When MgZnO2 (space group P4/mmm) is calculated with hybrid DFT (HSE06), the computed direct gap Eg^dir is 4.70 eV. Experiment gives MgZnO2 (alloy, P63mc) a band gap of 4.5 eV (film).

When KNb2Cl9 (space group P63/mmc) is calculated with hybrid DFT (HSE06), the computed energy band gap is 1.51 eV.

When Cr3Ta9S16 (space group P-3m1) is calculated with DFT (r2SCAN), the calculated density is 7.84 g/cm3, the E_hull (compound itself excluded from the hull) is 60 meV atom⁻¹, the cohesive energy Ec is 5.76 eV atom⁻¹ and the Fermi-level density of states is 0.25 per eV per atom.

We ran hybrid DFT (HSE06) on LiSbSeS (space group Pnma) and found that its computed energy band gap is 2.12 eV.

When Tm5In3 (space group P63/mcm) is calculated with DFT (r2SCAN), the formation energy from the elements is -0.50 eV atom⁻¹.

We ran G0W0 with spin-orbit coupling on crocoite (lead chromate) and found that its computed energy band gap is 3.41 eV. As measured, it has a band gap of 2.3 eV (monazite, monoclinic P21/n, optical absorption).

When the (211) surface of V3Ru8Al3Sn2 (space group Pm-3m) is calculated with r2SCAN+rVV10, the surface formation energy is 2.91 J/m².

We ran DFT (r2SCAN) on Sc2FeRh (space group Fm-3m) and found that its magnetic moment is 0.00 μ_B/atom.

When NiAu2Pb6 (space group P-62m) is calculated with DFT (r2SCAN), the G is 17 GPa and the modulus of elasticity in tension is 48 GPa.

When NiInTe4 (space group P2/m) is calculated with r2SCAN+rVV10, the calculated density is 7.29 g/cm3, the E_hull (compound itself excluded from the hull) is 98 meV atom⁻¹, the cohesive energy Ec is 3.13 eV atom⁻¹ and the Fermi-level density of states is 0.42 per eV per atom.

When Ba3Sr4O7 (107) (space group Immm) is calculated with the study of adsorption in HSE06 (starting from r2SCAN's structures), the fluorine adsorption energy calculated with the HSE06 hybrid functional is 0.65 eV.

We ran RPBE on Ba2Pd3PtTl2In2 (100) (space group Pm) and found that its adsorption energy of intact CO2 (RPBE) is -0.73 eV.

We ran DFT (r2SCAN) on Fe2CoIr (space group Fm-3m) and found that its formation energy from the elements is -0.19 eV atom⁻¹.

We ran DFT (PBEsol) on cobalt(II) selenide (space group R3m) and found that its volume per atom is 14.7 Å^3/atom. Experimentally, CoSe (P63/mmc) has a volume of 15.12 Å³/atom (diffraction).

When the (001) surface of Nb3W2Si3C (space group C2/m) is calculated with r2SCAN+rVV10, the vacuum work function is 3.72 eV.

We ran DFT (r2SCAN) on Ca2Th2Ge3 (301) (space group I213) and found that its surface formation energy is 1.08 J/m².